DFT results

Q: What does rev-vdW-DF2 give for GeBi3SbTe7 (P3m1)?
A: The lattice constant a is 4.367 Å, the lattice constant c is 23.97 Å, the density is 7.190 g/cm³ and the mean distance to the nearest neighbour is 3.065 Å.

Task: estimate the GGA-PBE result for SrLa₃Co₄P₄ (P4mm, #99).
Answer: lattice constant a 3.846 Å and lattice constant c 17.32 Å

Task: estimate the GGA-PBE result for ScInN2 (R-3m) (+1% biaxial strain in the (0001) plane).
Answer: lattice constant a 3.305 Å, lattice constant c 31.63 Å, density 6.254 g/cm³, mean distance to the nearest neighbour 2.305 Å, shortest distance from Sc to its first shell of neighbours 2.273 Å and longest distance from Sc to its first shell of neighbours 2.304 Å

Q: What does GGA-PBEsol give for Cd3Zn3SSe5 (P3m1)?
A: The lattice constant a is 4.100 Å, the lattice constant c is 20.34 Å, the density is 5.385 g/cm³ and the mean distance to the nearest neighbour is 2.474 Å.

Q: What does GGA-PBE give for CoNi₃Ge₂Si₂ (Pm, #6) (-2.25% biaxial strain parallel to (001))?
A: The lattice constant a is 5.192 Å, the lattice constant b is 3.240 Å, the lattice constant c is 5.971 Å, the density is 7.216 g/cm³, the mean distance to the nearest neighbour is 2.298 Å and the shortest distance from Ge to its first shell of neighbours is 2.315 Å.

Q: What does GGA-PBE give for ordered Mg₀.₂₅Zn₀.₇₅S (P-43m, #215) (-1% biaxial strain parallel to (111))?
A: The lattice constant a is 5.484 Å, the density is 3.511 g/cm³, the mean distance to the nearest neighbour is 2.364 Å, the shortest distance from Zn to its first shell of neighbours is 2.354 Å, the longest distance from Zn to its first shell of neighbours is 2.365 Å and the strain normal to the (111) plane is 0.697 %.

Task: estimate the GGA-PBE result for Ba₂NbSnO₆ (P4/mmm, #123) (+0.8% biaxial strain parallel to (110)).
Answer: lattice constant a 4.200 Å, lattice constant c 8.512 Å, density 6.440 g/cm³, mean distance to the nearest neighbour 2.231 Å, shortest distance from Ba to its first shell of neighbours 2.956 Å and longest distance from Ba to its first shell of neighbours 2.996 Å

Task: estimate the GGA-PBE result for RhGe (Pm-3m, #221).
Answer: lattice constant a 3.078 Å, density 9.993 g/cm³, mean distance to the nearest neighbour 2.666 Å and shortest distance from Rh to another atom 2.666 Å
When RhGe (orthorhombic, Pnma) is measured, the density is 9.7 g/cm³.

Q: What does rev-vdW-DF2 give for SnGe₃SSe₃ (Pm, #6)?
A: The lattice constant a is 4.426 Å, the lattice constant b is 3.904 Å, the lattice constant c is 11.05 Å, the density is 5.268 g/cm³, the mean distance to the nearest neighbour is 2.561 Å and the β of the conventional cell is 90.05 °.

Q: What does GGA-PBEsol give for cubic BaTiO₃ (-1.5% uniaxial deformation along [111])?
A: The lattice constant a is 3.962 Å, the density is 6.229 g/cm³, the mean distance to the nearest neighbour is 2.142 Å, the shortest distance from O to its first shell of neighbours is 1.981 Å, the longest distance from O to its first shell of neighbours is 1.981 Å and the mean transverse strain is 0.330 %.
Experimentally, unstrained BaTiO3 (cubic perovskite, Pm-3m) has a = 4.012 Å (cubic phase, stable above 393 K). Experimentally, unstrained BaTiO3 (cubic, Pm-3m) has a density of 6.02 g/cm³.

Q: What does GGA-PBEsol give for Al₃P₂As (P3m1, #156) (-3.6% biaxial strain parallel to (0001))?
A: The lattice constant a is 3.776 Å, the lattice constant c is 9.797 Å, the density is 2.989 g/cm³, the mean distance to the nearest neighbour is 2.347 Å, the shortest distance from As to its first shell of neighbours is 2.380 Å and the longest distance from As to its first shell of neighbours is 2.442 Å.

Q: What does r2SCAN meta-GGA give for Y₂GeSiO₇ (Cm, #8)?
A: The lattice constant a is 6.946 Å, the lattice constant b is 9.070 Å, the lattice constant c is 4.847 Å, the density is 4.342 g/cm³, the mean distance to the nearest neighbour is 1.780 Å and the β of the conventional cell is 102.0 °.

Task: estimate the GGA-PBE result for CuSnF6 (R-3).
Answer: lattice constant a 5.357 Å, lattice constant c 13.99 Å, density 4.244 g/cm³ and mean distance to the nearest neighbour 2.012 Å
In experiments on it, a = 5.13, c = 13.82 Å (LiSbF6 type).

Task: estimate the r2SCAN meta-GGA result for W₆Ir₅Pt (Pmm2, #25) (at p = 2.5 GPa).
Answer: lattice constant a 2.757 Å, lattice constant b 13.38 Å, lattice constant c 4.846 Å, density 20.99 g/cm³, mean distance to the nearest neighbour 2.717 Å and shortest distance from Ir to its first shell of neighbours 2.692 Å

Task: estimate the PBE+U result for Na₂Mn₃RuO₈ (P6₃mc, #186).
Answer: lattice constant a 6.180 Å and lattice constant c 10.03 Å

Q: What does r2SCAN meta-GGA give for Ta4BC (I422)?
A: The lattice constant a is 5.669 Å, the lattice constant c is 4.940 Å, the density is 15.62 g/cm³, the mean distance to the nearest neighbour is 2.441 Å, the shortest distance from C to its first shell of neighbours is 2.441 Å and the longest distance from C to its first shell of neighbours is 2.470 Å.

Task: estimate the GGA-PBE result for In₂Ga₅As₇ (R3m, #160) (-1% biaxial strain parallel to (0001)).
Answer: lattice constant a 4.116 Å, lattice constant c 71.70 Å, density 5.223 g/cm³, mean distance to the nearest neighbour 2.506 Å, shortest distance from Ga to its first shell of neighbours 2.479 Å and longest distance from Ga to its first shell of neighbours 2.511 Å

Task: estimate the GGA-PBEsol result for Cd3InAlO6 (R3m).
Answer: lattice constant a 3.434 Å, lattice constant c 45.54 Å, density 6.159 g/cm³ and mean distance to the nearest neighbour 2.126 Å

Q: What does GGA-PBE give for ordered Ge₀.₅Si₀.₅O₂ (C222₁, #20)?
A: The lattice constant a is 7.181 Å, the lattice constant b is 7.190 Å, the lattice constant c is 7.114 Å, the density is 2.979 g/cm³ and the mean distance to the nearest neighbour is 1.655 Å.

Q: What does DFT-LDA give for Cs2FeGaS4 (C2) (-3% biaxial strain in the (001) plane)?
A: The lattice constant a is 6.970 Å, the lattice constant b is 11.39 Å, the lattice constant c is 5.684 Å, the density is 4.139 g/cm³, the mean distance to the nearest neighbour is 2.526 Å and the shortest distance from S to its first shell of neighbours is 2.228 Å.

Q: What does GGA-PBE give for vacancy-ordered double perovskite Cs₂SnI₆?
A: The lattice constant a is 12.04 Å, the density is 4.358 g/cm³, the mean distance to the nearest neighbour is 3.210 Å, the shortest distance from I to its first shell of neighbours is 2.911 Å and the longest distance from I to its first shell of neighbours is 2.911 Å.
As measured, it has a = 11.653 Å (powder, diffraction).

Task: estimate the GGA-PBEsol result for LaYO3 (P3m1).
Answer: lattice constant a 3.779 Å, lattice constant c 5.912 Å, density 6.263 g/cm³, mean distance to the nearest neighbour 2.308 Å, shortest distance from Y to its first shell of neighbours 2.204 Å and longest distance from Y to its first shell of neighbours 2.227 Å

Task: estimate the GGA-PBEsol result for InGaSeTe (Cm, #8) (-1.5% biaxial strain parallel to (100)).
Answer: lattice constant a 17.96 Å, lattice constant b 4.090 Å, lattice constant c 8.102 Å, density 6.713 g/cm³, mean distance to the nearest neighbour 2.828 Å and shortest distance from Ga to its first shell of neighbours 2.763 Å

Q: What does GGA-PBE give for Ti₂NbN₃ (Immm, #71) (-0.75% uniaxial deformation along [100])?
A: The lattice constant a is 3.018 Å, the lattice constant b is 4.315 Å, the lattice constant c is 9.194 Å, the density is 6.399 g/cm³, the mean distance to the nearest neighbour is 2.125 Å and the shortest distance from Ti to its first shell of neighbours is 2.113 Å.